Simulation summary

Cu2SbSn [No. 65]; PET-OMat-S (machine-learned potential) (remark: doubtful: it relaxed to a cell whose proportions differ from the given one's by over 8%); cell volume per atom: 19 Å³/atom
ScPtCu2 [P4/mmm]; SevenNet-0 (machine-learned potential) (remark: doubtful: it relaxed to a cell whose proportions differ from the given one's by over 8%); cell volume per atom: 15 Å³/atom
In8P7Sb [No. 115]; r²SCAN+SOC; cell volume per atom: 27 Å³/atom
Cu2CdSnS2Se2 [No. 7]; PET-MAD-S 1.6 (machine-learned potential); cell volume per atom: 23 Å³/atom
Pt3Ni3GeSi2 [I-4m2], at 4 GPa; r²SCAN; cell volume per atom: 14 Å³/atom
Ti8Ni3Ag [P4/mmm]; r²SCAN; cell volume per atom: 15 Å³/atom
Ti2CuAl [No. 11], uniaxially strained by +1.2% along [100]; GGA-PBEsol; cell volume per atom: 15 Å³/atom
In7PAs6 [No. 160]; GFN1-xTB (tight binding); cell volume per atom: 28 Å³/atom
Fe7Pt3PdNi3 [P4mm]; r²SCAN; cell volume per atom: 13 Å³/atom
C6H3I3 [No. 19], under 4.5 GPa pressure; PET-MAD-S 1.6+D3(BJ) (machine-learned potential); cell volume per atom: 15 Å³/atom [experimental value: C6H3I3 (P212121) at ambient pressure: volume 18.62 Å³/atom (161 K, diffraction)]
IrNi3Au6Al2 [No. 156]; r²SCAN+rVV10; cell volume per atom: 16 Å³/atom
InSiTe3 [No. 162], under biaxial strain of +0.5% in the (0001) plane; HSE06+D3; cell volume per atom: 32 Å³/atom
BaYMn4P4 [No. 123]; rMS-RPBEl (remark: doubtful); cell volume per atom: 17 Å³/atom
U2Ni3Al [No. 194], uniaxially strained by +2.4% along [11-20]; r²SCAN (remark: doubtful); cell volume per atom: 15 Å³/atom
Nb2PtNi3 [No. 25]; GGA-PBEsol; cell volume per atom: 13 Å³/atom
Ba3CaTa4Ir4 [No. 107], uniaxially strained by +0.8% along [100]; GGA-PBEsol; cell volume per atom: 26 Å³/atom
HfZrSnTe6 [No. 156], under biaxial strain of -0.8% in the (11-20) plane; r²SCAN+rVV10; cell volume per atom: 31 Å³/atom
ScZrFeGe2 [C2/m]; MACE-MPA-0 (machine-learned potential); cell volume per atom: 17 Å³/atom
NiCu6Zn [No. 123], under biaxial strain of +1.5% in the (001) plane; optPBE-vdW; cell volume per atom: 12 Å³/atom
CdAg3 [No. 194], under biaxial strain of +0.75% in the (0001) plane; r²SCAN; cell volume per atom: 18 Å³/atom
Nb4CoPtAl6 [No. 164], under biaxial strain of -2.4% in the (0001) plane; r²SCAN; cell volume per atom: 15 Å³/atom
CuAgCrO4 [No. 82]; PET-MAD-S 1.6 (machine-learned potential); cell volume per atom: 15 Å³/atom
Sc3As2S [No. 164]; PET-MAD-S 1.6 (machine-learned potential); cell volume per atom: 20 Å³/atom
C4Br4S3 [No. 2]; PET-MAD-S 1.6+D3(BJ) (machine-learned potential); cell volume per atom: 23 Å³/atom
SrTiH4 [No. 166], under 4 GPa pressure; r²SCAN; cell volume per atom: 10 Å³/atom
NiSi2 [Pnnm]; DFT-LDA; cell volume per atom: 13 Å³/atom [experimental value: NiSi2 (Fm-3m): volume 13.17 Å³/atom (diffraction)]
Ti2Sn3S5Se5 [No. 8], under biaxial strain of +4.5% in the (001) plane; r²SCAN+D3(BJ); cell volume per atom: 24 Å³/atom
CI3F3Si [C2/m], at 3 GPa; HSE06+D3; cell volume per atom: 24 Å³/atom
CaMgZn2Se4 [No. 38]; r²SCAN; cell volume per atom: 28 Å³/atom
Hf4N [No. 64], under 5 GPa pressure; GGA-PBEsol; cell volume per atom: 17 Å³/atom
CuCoSe2 [P-4m2]; optB88-vdW (remark: not the ground state); cell volume per atom: 20 Å³/atom
Pb3WO6 [No. 225], under 6 GPa pressure; GGA-PBEsol; cell volume per atom: 15 Å³/atom